{"formula": "zircon-type scandium vanadate", "sg": "No. 141", "case": "uniaxially strained by -3.6% along [001]", "expt.": "unstrained ScVO4 (I41/amd): optical gap = 3.49 eV (77 K, lowest band of the luminescence excitation spectrum)", "xc": "r2SCANh", "calculated Eg [eV]": 4.1}
{"formula": "rhombohedral In₆GaAs₇", "sg": "No. 146", "xc": "HISS", "calculated Eg [eV]": 0.9}
{"formula": "SrPdBi2O6", "sg": "R3", "xc": "vdW-DF2", "calculated Eg [eV]": 0.8}
{"formula": "orthorhombic In₃Ga₂As₃Sb₂", "sg": "No. 44", "case": "under uniaxial strain of +3% in the [010] direction, other dimensions fixed", "xc": "AM05", "calculated Eg [eV]": 0.0}
{"formula": "monoclinic ordered Si₀.₅Ge₀.₃Sn₀.₂", "sg": "No. 8", "case": "under uniaxial strain of +1.5% in the [001] direction, other dimensions fixed", "xc": "mBJ", "calculated Eg [eV]": 0.6}
{"formula": "Sr2HgAsSb", "sg": "Cmc21", "case": "+0.5% biaxial strain in the (001) plane", "xc": "evGW0@r2SCAN", "calculated Eg [eV]": 0.3}
{"formula": "monoclinic C₃₀H₁₀F₆N₂O₄S₂", "sg": "No. 14", "case": "at 4 gigapascals", "xc": "HSE06+D3(BJ)", "remark": "doubtful: the cell isn't fully relaxed", "calculated Eg [eV]": 1.3}
{"formula": "trigonal Ca₃Mg₂Cu₂P₄", "sg": "No. 164", "xc": "evGW0@r2SCAN", "calculated Eg [eV]": 1.1}
{"formula": "rhombohedral Bi₃SbTe₆", "sg": "No. 160", "xc": "r2SCAN0", "calculated Eg [eV]": 1.5}
{"formula": "trigonal ordered MoSe₀.₂₅Te₁.₇₅", "sg": "No. 156", "xc": "r2SCAN+rVV10", "calculated Eg [eV]": 0.5}
{"formula": "Ge4SiC3", "sg": "Pmm2", "case": "at 8 GPa", "xc": "GFN1-xTB (tight binding)", "calculated Eg [eV]": 0.0}
{"formula": "monoclinic Mn₃FeB₃C", "sg": "No. 6", "case": "+2.4% biaxial (001) strain at constant perpendicular cell length", "xc": "PBEsol", "calculated Eg [eV]": 0.0}
{"formula": "tetragonal ordered Hf₀.₅Ti₁.₅N", "sg": "No. 99", "case": "uniaxially strained by +2.25% along [001]", "xc": "r2SCAN", "calculated Eg [eV]": 0.0}
{"formula": "InNbS3", "sg": "P21/m", "case": "+1% biaxial strain in the (100) plane, other dimensions held", "xc": "HSE06+D3(BJ)", "calculated Eg [eV]": 0.0}
{"formula": "monoclinic Ti₃V₂N₄", "sg": "No. 12", "xc": "HISS", "calculated Eg [eV]": 0.0}
{"formula": "CoAu2SnIn", "sg": "P3m1", "case": "spins alternating (10-11) planes", "xc": "PBEsol", "calculated Eg [eV]": 0.0}
{"formula": "ferroelectric LiNbO3", "sg": "R3c", "case": "+6.75% shear strain between [0001] and [11-20]", "expt.": "unstrained LiNbO3 (R3c): band gap = 4.0 eV (approximate)", "xc": "DD-r2SCANH", "calculated Eg [eV]": 5.6}
{"formula": "In6AlSb7", "sg": "R3m", "case": "+1.5% uniaxial strain along [1-100]", "xc": "r2SCAN50", "calculated Eg [eV]": 2.1}
{"formula": "tetragonal Sr₂RuMnO₆", "sg": "No. 87", "xc": "PBEsol+DMFT", "remark": "not the ground state", "calculated Eg [eV]": 0.0}
{"formula": "tetragonal TiNb₂Pb", "sg": "No. 131", "xc": "r2SCAN", "calculated Eg [eV]": 0.0}
{"formula": "Nb2MnFeIr2Al2", "sg": "P-4m2", "case": "+0.75% biaxial strain in the (001) plane", "xc": "HISS", "remark": "doubtful: the cells may be in different spin or electronic states, so their differences needn't come from the stated change", "calculated Eg [eV]": 0.0}
{"formula": "Sn6SiC", "sg": "P3m1", "xc": "HSE06", "calculated Eg [eV]": 0.0}
{"formula": "LiAlSe2", "sg": "I-42d", "expt.": "LiAlSe2 (Pna21): band gap = 3.6 eV (powder, optical band gap)", "xc": "r2SCAN", "calculated Eg [eV]": 3.5}
{"formula": "monoclinic Zr₂YSe₄", "sg": "No. 10", "xc": "MGGAC", "calculated Eg [eV]": 0.0}